Computed values

| Formula | Space group | System | Theory | Result | experimental value |
|---|---|---|---|---|---|
| PtSnHfSe6 | R3, rhombohedral | at 1 GPa | HSE06+D3 | lattice parameter a 6.419 Å; c lattice constant 18.20 Å; ρ 7.411 g/cc; nearest-neighbor distance averaged over all atoms 2.549 Å; minimum distance from Pt to its nearest neighbors 2.513 Å; maximum first-shell bond length around platinum 2.515 Å | - |
| UGe2 | Cmmm, orthorhombic | - | DFT (PBEsol) | lattice parameter a 4.040 Å; b 13.62 Å; c lattice constant 4.177 Å; ρ 11.07 g/cc; nearest-neighbor distance averaged over all atoms 2.855 Å | a = 4.04, c = 4.12 Å (orthorhombic, Cmmm setting, on the paper's own axes) |
| Hf2SnSr3O9 | P4/mmm, tetragonal | at 1.5 GPa | r2SCAN meta-GGA | lattice parameter a 4.087 Å; c lattice constant 12.21 Å; ρ 7.184 g/cc; nearest-neighbor distance averaged over all atoms 2.204 Å; average Sr-site bond length (12 nearest neighbors) 2.886 Å | - |
| PbPt5P | P4/mmm, tetragonal | - | r2SCAN meta-GGA | lattice parameter a 3.975 Å; c lattice constant 7.289 Å; ρ 17.50 g/cc; nearest-neighbor distance averaged over all atoms 2.541 Å; minimum distance from P to its nearest neighbors 2.432 Å; maximum first-shell bond length around phosphorus 2.432 Å | - |
| Fe2CoGe | F-43m | - | DFT (PBEsol) | lattice parameter a 5.632 Å; ρ 9.044 g/cc; nearest-neighbor distance averaged over all atoms 2.439 Å; minimum distance from Co to its nearest neighbors 2.439 Å; maximum first-shell bond length around cobalt 2.439 Å | a = 5.78 Å (polycrystal, 295 K, X-ray diffraction) |
| B1 YN | - | - | HSE06 hybrid DFT | lattice parameter a 4.882 Å; ρ 5.876 g/cc; nearest-neighbor distance averaged over all atoms 2.441 Å; minimum distance from Y to its nearest neighbors 2.441 Å; maximum first-shell bond length around yttrium 2.441 Å | a = 4.88 Å (X-ray diffraction), density = 5.887 g/cm³ (X-ray) |
| Sc3TeS2 | P-3m1, trigonal | at 1 GPa | r2SCAN+D3(BJ) | lattice parameter a 3.740 Å; c lattice constant 21.72 Å; ρ 4.122 g/cc; nearest-neighbor distance averaged over all atoms 2.662 Å; minimum distance from Te to its nearest neighbors 2.863 Å; maximum first-shell bond length around tellurium 2.929 Å | - |
| Cu4Ni8Nb3Ta | Fmm2, orthorhombic | at 10 GPa | r2SCAN meta-GGA | lattice parameter a 8.480 Å; b 10.27 Å; c lattice constant 8.723 Å; ρ 10.35 g/cc; nearest-neighbor distance averaged over all atoms 2.462 Å; minimum distance from Ni to its nearest neighbors 2.445 Å | - |
| ZnFeSr2O6 | Fm-3m, cubic | at 9 GPa | r2SCAN meta-GGA | lattice parameter a 7.611 Å; ρ 5.913 g/cc; nearest-neighbor distance averaged over all atoms 2.015 Å; minimum distance from Zn to its nearest neighbors 1.979 Å; maximum first-shell bond length around zinc 1.979 Å; volumetric strain -5.375 % | - |
| Ti4HfC5 | R-3m, rhombohedral | - | r2SCAN meta-GGA | lattice parameter a 3.114 Å; c lattice constant 38.02 Å; ρ 6.709 g/cc; nearest-neighbor distance averaged over all atoms 2.192 Å; minimum distance from Ti to its nearest neighbors 2.184 Å; maximum first-shell bond length around titanium 2.186 Å | - |
| Sc2Au2Cd3 | R-3m | -3.6% biaxial strain in the (0001) plane | r2SCAN meta-GGA | lattice parameter a 4.639 Å; c lattice constant 22.33 Å; ρ 9.826 g/cc; nearest-neighbor distance averaged over all atoms 2.764 Å; minimum distance from Cd to its nearest neighbors 2.798 Å; maximum first-shell bond length around cadmium 3.196 Å | - |
| TaBiPb2O6 | C2/m, monoclinic | - | DFT (PBEsol) | lattice parameter a 10.08 Å; b 5.872 Å; c lattice constant 6.089 Å; ρ 10.05 g/cc; nearest-neighbor distance averaged over all atoms 2.130 Å; ∠(a, c) of the conventional cell 124.4 ° | - |
| Al5Ni2Zr | I4/mmm, tetragonal | - | r2SCAN meta-GGA | lattice parameter a 3.995 Å; c lattice constant 14.47 Å; ρ 4.939 g/cc; nearest-neighbor distance averaged over all atoms 2.502 Å | a = 4.023 Å (tetragonal) |
| Cu6Co | Fmmm, orthorhombic | - | r2SCAN meta-GGA | lattice parameter a 2.781 Å; b 4.038 Å; c lattice constant 28.49 Å; ρ 9.138 g/cc; nearest-neighbor distance averaged over all atoms 2.452 Å | - |
| HgZn3MnZr | R3m, rhombohedral | - | DFT (PBEsol) | lattice parameter a 5.018 Å; c lattice constant 13.02 Å; ρ 9.526 g/cc; nearest-neighbor distance averaged over all atoms 2.656 Å; minimum distance from Hg to its nearest neighbors 2.592 Å; maximum first-shell bond length around mercury 2.992 Å | - |
| C12H8AuN5O3 | C2, monoclinic | +1.5% biaxial strain in the (001) plane | r2SCAN+D3(BJ) | lattice parameter a 26.59 Å; b 7.106 Å; c lattice constant 3.533 Å; ρ 2.334 g/cc; nearest-neighbor distance averaged over all atoms 1.188 Å; minimum distance from C to its nearest neighbors 1.081 Å | - |